Calculated properties

As measured, MgO3Si (Pbca) at ambient pressure has a volume of 10.41 Å³/atom (diffraction). According to PET-OMAD-S (machine-learned potential), MgO3Si (space group #155) (at 6 GPa) has a cell volume per atom of 8.5 Å³/atom.

At the PET-OMat-S (machine-learned potential) level, Cd2Hg2Zn3Te7 (space group R3m) shows a cell volume per atom of 33.5 Å³/atom.

At the PET-OMat-S (machine-learned potential) level, Al2CoY (space group #63) (+1.5% uniaxial strain along [100]) shows a cell volume per atom of 17.8 Å³/atom.

When unstrained Y2C (R-3m) is measured, the volume is 22.71 Å³/atom (diffraction). According to optB88-vdW, Y2C electride (space group R-3m) (+1.6% biaxial strain in the (0001) plane) has a cell volume per atom of 23.3 Å³/atom.